{"compound": "Rh", "method": "PET-OMAD-S (machine-learned potential)", "arithmetic mean of the Voigt and Reuss shear moduli [GPa]": 177.8, "Young's modulus (Voigt–Reuss–Hill average) [GPa]": 438.9, "stiffness matrix element C11 [GPa]": 472.7, "stiffness matrix element C12 [GPa]": 176.0, "stiffness matrix element C44 [GPa]": 200.7, "Poisson's ratio (Voigt–Reuss–Hill average)": 0.234, "measured": "shear modulus = 150 GPa (298 K), Young's modulus = 379 GPa (293 K, low reliability), C11 = 412.6 GPa (single crystal, 300 K), C12 = 194 GPa (single crystal), C44 = 184 GPa (fcc, 300 K), Poisson's ratio = 0.27"}
{"compound": "rhombohedral InGaZnO4", "space_group": "R3m", "system": "(10-10) in-plane biaxial strain of +1%, no out-of-plane cell relaxation", "method": "DFT-r2SCAN", "total energy per atom referenced to zero strain [meV per atom]": 2.641, "average in-plane stress (tensile positive) [GPa]": 3.799}
{"compound": "rhombohedral Ga5N3P2", "space_group": "R3m", "method": "DFT-PBEsol", "heat of formation [eV per atom]": -0.27}
{"compound": "trigonal Sn2Zn4SeTe5", "space_group": "P3m1", "method": "DFT-PBEsol", "lowest optical phonon frequency at Γ (imaginary shown as negative) [cm⁻¹]": 23.82}
{"compound": "trigonal HfSn4S3Se7", "space_group": "P3m1", "method": "DFT-r2SCAN", "hole conductivity effective mass (directional harmonic mean) [m_e]": 0.298}
{"compound": "rhombohedral Fe2Ni2Ga", "space_group": "R-3m", "method": "DFT (LDA)", "electronic DOS in a window of about ±0.2 eV centered on the Fermi energy [states/eV per atom]": 1.000, "spin polarisation in the vicinity of the Fermi level [%]": -61.14, "highest spin moment of any atom [μB]": 2.662}
{"compound": "Li4CuNF2", "space_group": "Immm", "method": "PET-MAD-S 1.6 (machine-learned potential)", "lowest optical phonon frequency at Γ (imaginary shown as negative) [cm⁻¹]": -153.0}
{"compound": "trigonal Tb2O2S", "space_group": "P-3m1", "method": "SevenNet-0 (machine-learned potential)", "heat of formation [eV per atom]": -3.23, "measured": "formation enthalpy = -1763 kJ/mol (powder, average of compiled experimental values)"}